With r²SCAN, we obtain for Al6Ni5O14 [#2] a largest atomic moment of 1.63 μB, a magnetisation of 0.00 T and a lead of parallel spins over the best other order of -51 meV per magnetic atom.
With r²SCAN, we obtain for CN6NbTi6 [#160] a density of 5.79 g/cm³, an energy above competing phases of 29 meV/atom, a cohesive energy of 6.79 eV/atom and a states at Fermi level of 0.41 per eV per atom.
Calculations on BiMg3N [#194] with HSE06 yield a calculated least direct gap of 1.23 eV.
Calculations on chalcopyrite CuGaTe2 (carriers: holes) with PBEsol, with HSE06's band energies yield a hole mobility from full matrix elements, along the best axis of 550 cm²/(V s), a hole mobility in the basal plane, where the crystal is tetragonal, trigonal or hexagonal of 510 cm²/(V s), a hole mobility along c, where the crystal is tetragonal, trigonal or hexagonal of 550 cm²/(V s), a weighted hole mobility, the mobility times the density-of-states mass to the power 3/2 of 130 cm²/(V s), a momentum relaxation time of holes of 120 fs and a size of the Seebeck coefficient with 10¹⁸ holes per cm³, by that model of 380 μV/K.
With r²SCAN, we obtain for GeSi3W2 [#99] a volume of 13.8 Å³/atom.
With r²SCAN, we obtain for a (101)-oriented surface of Al6HfTa [#123] a surface energy of 1.85 J/m2.
With HSE06, we obtain for Be4RuSi [#216] a calculated least direct gap of 0.40 eV.
Calculations on a (01-11)-oriented surface of As3SbSn2 [#164] with r2SCAN+rVV10 (remark: perhaps lowered by a distortion) yield a surface energy of 0.53 J/m2.
Calculations on CuMg2AlTe4 [I-4] with HSE06 yield a calculated band gap of 2.57 eV.
With r²SCAN, we obtain for the (201) surface of Os2TiAl [P4/mmm] a surface energy of 3.15 J/m2.
Calculations on a (211)-oriented surface of Ni2Pd3 [#12] with RPBE yield an adsorption energy of N by RPBE of 0.21 eV, an adsorption energy of N2 by RPBE of -0.16 eV and an adsorption energy of N less that of N2 by RPBE of 0.38 eV.
Calculations on CoFe3Hf2 [#194] with r²SCAN yield a bulk modulus of 155 GPa.
With r2SCAN, for the best-conducting or the mean polarisation, we obtain for CuIn8O8 [Fm-3m] (remark: above a zero of ε1 at 1.23 eV that is too damped to count) an energy of the lowest plasmon for the best-conducting or the mean polarisation of 13.04 eV.
With r²SCAN, we obtain for TaNi2Pt [Pmn21] a magnetic moment of 0.00 μB/atom.
Calculations on CrTiNbO6 [P-421m] with r2SCAN+U (remark: the magnetic order is undecided) yield a magnetic moment of 0.33 μB/atom.
Calculations on Sb2Zn [#14] with HSE06 yield a calculated band gap of 0.89 eV.
Calculations on Bi3PbTl4 [#229] with r²SCAN yield a magnetic moment of 0.00 μB/atom.
With PBEsol, we obtain for GaS3Y4 [#166] a formation energy of -1.76 eV/atom.
With r2SCAN+rVV10, we obtain for CrCuS2 [#186] a largest atomic moment of 2.79 μB, a magnetisation of 0.00 T and a lead of parallel spins over the best other order of -6 meV per magnetic atom. Experimentally, CrCuS2 (R3m) has an ordered moment of 2.37 μB (for Cr, by neutron diffraction).
With r2SCAN+rVV10, we obtain for Sb2Te2Se [P-3m1] a volume of 31.4 Å³/atom. Experimentally, Sb2Te2Se (R-3m) has a volume of 30.32 Å³/atom (302 K, diffraction).
With r²SCAN, we obtain for Hf2N3Ti2 [#12] a calculated band gap of 0.00 eV.
Calculations on Ba6Gd2Te3O18 [Immm] with r²SCAN (remark: the magnetic order is undecided) yield a largest atomic moment of 6.83 μB, a magnetisation of 0.00 T and a lead of parallel spins over the best other order of 0.0 meV per magnetic atom.
With AMSET without the carriers' screening of phonons (r2SCAN's bands fitted to HSE06's, with spin-orbit coupling), we obtain for CsCuO [#63] (temperature: 900, bands: hse06, carriers: electrons, doping: 19) a mobility of electrons at 900 K by AMSET of 1 cm²/(V s), a mobility of electrons at 900 K by AMSET along the second-best axis of 1 cm²/(V s), a share of polar phonons in the pure crystal's scattering of electrons at 900 K of 98 %, a rate at which polar phonons scatter electrons in the pure crystal at 900 K of 1244.2 per ps, a mobility with 10¹⁹ electrons per cm³ at 900 K by AMSET of 1 cm²/(V s) and a conductivity with 10¹⁹ electrons per cm³ at 900 K by AMSET of 2 S/cm.
With r2SCAN+rVV10, we obtain for ReSb2Ta7W2 [#115] a magnetic moment of 0.00 μB/atom.